Calculated properties

Crystal	Symmetry	System	observed	Functional	Remark	Result
RbSrCO3F	P-6m2	-	-	PBEsol	-	calculated direct band gap 4.242 eV
Ca2PbO4	Pbam	-	optical gap 2.94 eV (from a Tauc plot, at an unstated temperature, by diffuse reflectance, on a powder)	r²SCAN	-	calculated E_g 1.90 eV
Nb2O5	Pmmn	(010)-oriented surface, 19.3-Å-thick slab	bulk Nb2O5 (amorphous): band gap 3.4 eV	PW91	-	calculated E_g 0.95 eV
TiRuO4	Cmmm	(010)-oriented surface, 10.0-Å-thick slab	-	PBE	-	specific surface energy 0.57 J m⁻²
NiSe	R3m	(11-20)-oriented surface, 14.8-Å-thick slab	-	PBEsol	-	specific surface energy 0.70 J m⁻²
HfPtS4	P2/m	2D form, 1-layer	-	PBE+D3(BJ)	doubtful: the cell's symmetry or starting geometry may have kept it from a lower structure	electron effective mass 0.39 m_0
In2Ga3P3As2	Cm	neutral vacant phosphorus site (Vac_P) (next to 1 Ga and 3 In), 30-atom cell, chemical potentials of the pure elements	-	PBE	-	E_form 2.37 eV
rock-salt SnTe	Fm-3m	(001) surface, 15.7 Å film	-	LDA	doubtful: it includes the strain energy of another functional's geometry	specific surface energy 0.31 J m⁻²
PtNiGe2	Pmn2_1	(010)-oriented surface, 11.2-Å-thick slab	-	PW91	-	mean density of states in a window of roughly ±0.2 eV centred on E_F 0.378 states/eV per atom
GeBiSbSe4	R3m	2D form, 1-layer	-	LDA	doubtful	IP 4.89 eV
CdI2-type PtSe2	-	neutral vacant platinum site (Vac_Pt), supercell of 27 atoms, under selenium-rich conditions	-	PBE+D3(BJ)	doubtful: the cell, or its vacuum, may be too small for this result	E_form 1.07 eV
CdZnS2	P3m1	In substituting for Cd (site 2 of 2), 1 in 8	-	PBE	-	cell parameter a 4.011 Å; c 13.37 Å; mean distance between the dopant and its 4 nearest neighbours 2.547 Å; volume change per atom 1.050 %
VWSi4	Cmmm	(010)-oriented surface, 11.7-Å-thick slab	-	r2SCAN+rVV10	doubtful: it includes the strain energy of another functional's geometry	specific surface energy 2.71 J m⁻²
CuNiZn2Al8	P422	-	-	PET-OMat-S (machine-learned potential)	-	average volume per atom 15.3 Å^3/atom
Si2CGe	P3m1	antimony incorporated on the germanium sublattice (Sb_Ge), 1/9 substitution	-	r²SCAN	-	mean density of states in a window of roughly ±0.4 eV centred on E_F 0.192 states/eV per atom
Ba2GaTaO6	P4/mmm	neutral vacant oxygen site (Vac_O) (next to 1 Ga and 1 Ta), 30-atom simulation cell	-	PBEsol	-	average outward displacement of the defect's nearest neighbors -0.190 Å; maximum host-atom displacement 0.453 Å